DFT results

crystal, symmetry, case, experiment, theory, result
anatase TiO2, -, "Pd_Ti, 25% Pd", "undoped TiO2 (anatase, I41/amd): band gap = 3.2 eV", HSE06, calculated max. energy gap near EF 2.746 eV; calculated energy separation between the highest filled and lowest empty states 2.746 eV
NiS6F2, C2/m, "Cl substituting for F, 1 in 8", -, LDA, calculated max. energy gap near EF 0.641 eV; calculated energy separation between the highest filled and lowest empty states 0.641 eV
In2GaAlAs4, P3m1, -, -, HSE06, calculated max. energy gap near EF 0.724 eV; calculated energy separation between the highest filled and lowest empty states 0.724 eV
CuAsO4, "C2/c, #15", -, -, HSE06, calculated max. energy gap near EF 2.821 eV; calculated energy separation between the highest filled and lowest empty states 2.731 eV
BaTiAs2O8, P-3, "Sn substituting for As, 1 in 6", -, HSE06, calculated max. energy gap near EF 2.752 eV; calculated energy separation between the highest filled and lowest empty states 1.704 eV; total magnetic moment per cell 1 μB; maximum spin magnetic moment on a single atom 0.715 μB
Sr4Zr4O11, "P1, #1", "neutral V_Sr (site 1 of 4), 38-atom cell", -, r²SCAN+D3(BJ), calculated max. energy gap near EF 1.679 eV; calculated energy separation between the highest filled and lowest empty states 0.627 eV
chalcopyrite AgGaS2, -, -, band gap = 2.73 eV, GW (G0W0 from r²SCAN), calculated max. energy gap near EF 2.080 eV; calculated energy separation between the highest filled and lowest empty states 2.080 eV
chalcopyrite ZnSiAs2, -, "Ga_Zn, 1 in 8", "undoped ZnSiAs2 (chalcopyrite, I-42d): band gap = 1.74 eV (300 K)", HSE06, calculated max. energy gap near EF 1.442 eV; calculated energy separation between the highest filled and lowest empty states 0.000 eV
CaAl2Te4, Cccm, -, -, r2SCAN, calculated max. energy gap near EF 1.814 eV; calculated energy separation between the highest filled and lowest empty states 1.814 eV
famatinite-type In0.25Ga0.75P, -, -, -, DD-RSH-CAM, calculated max. energy gap near EF 2.204 eV; calculated energy separation between the highest filled and lowest empty states 2.204 eV
cubic GaP, -, "Co_Ga, 1 in 27", "undoped GaP (zincblende, F-43m): band gap = 2.27 eV (300 K)", r²SCAN+rVV10, calculated max. energy gap near EF 0.491 eV; calculated energy separation between the highest filled and lowest empty states 0.000 eV
ordered In0.75Al0.25N, "Pc, #7", "neutral V_N (site 3 of 4), 32-atom cell", -, r²SCAN+rVV10, calculated max. energy gap near EF 1.754 eV; calculated energy separation between the highest filled and lowest empty states 0.000 eV